DFT results

RuF2I2 (Cmmm) by LDA (remark: not the ground state) → magnetic moment 0.10 Bohr magnetons per atom
TiNb2Mn3 (P4/mmm), +3.6% uniaxial strain along [001], other dimensions held by GGA-PBEsol → magnetic moment 0.00 Bohr magnetons per atom
triclinic C$_6$H$_{23}$N$_3$NiO$_7$S (No. 2) by PBEsol+SOC → magnetic moment 0.05 Bohr magnetons per atom
orthorhombic ZrVS$_2$ (No. 51) by GGA-PBEsol → magnetic moment 0.04 Bohr magnetons per atom
tetragonal BaSrFe$_2$O$_6$ (No. 123), uud spin arrangement by HSE (remark: doubtful) → magnetic moment 0.24 Bohr magnetons per atom
Ti3Ru (Fm-3m), at 10 GPa by r2SCAN+SOC → magnetic moment 0.67 Bohr magnetons per atom
Fe2PtMnNi4 (P4/mmm) by mBEEF → magnetic moment 1.60 Bohr magnetons per atom
orthorhombic PdCoPt$_4$ (No. 47), keeping the PdCoNi$_4$ lattice by GGA-PBEsol → magnetic moment 0.30 Bohr magnetons per atom
UAsSe (P4/nmm) by mBEEF → magnetic moment 0.87 Bohr magnetons per atom; vs experimental value: saturation moment per atom 0.43 μB (4.2 K, spontaneous moment from easy-axis magnetisation)
cubic Y$_2$MnS$_4$ (No. 227), +3% axial strain along [001] at fixed cross-section by HSE → magnetic moment 0.71 Bohr magnetons per atom
tetragonal Ru$_4$Ni$_5$ (No. 139), keeping the Ru$_4$Ir$_5$ lattice by r2SCAN+rVV10 → magnetic moment 0.57 Bohr magnetons per atom
tetragonal Ti$_3$Cu$_4$ (No. 139), +2.4% biaxial strain parallel to (001), zero out-of-plane strain by LDA → magnetic moment 0.04 Bohr magnetons per atom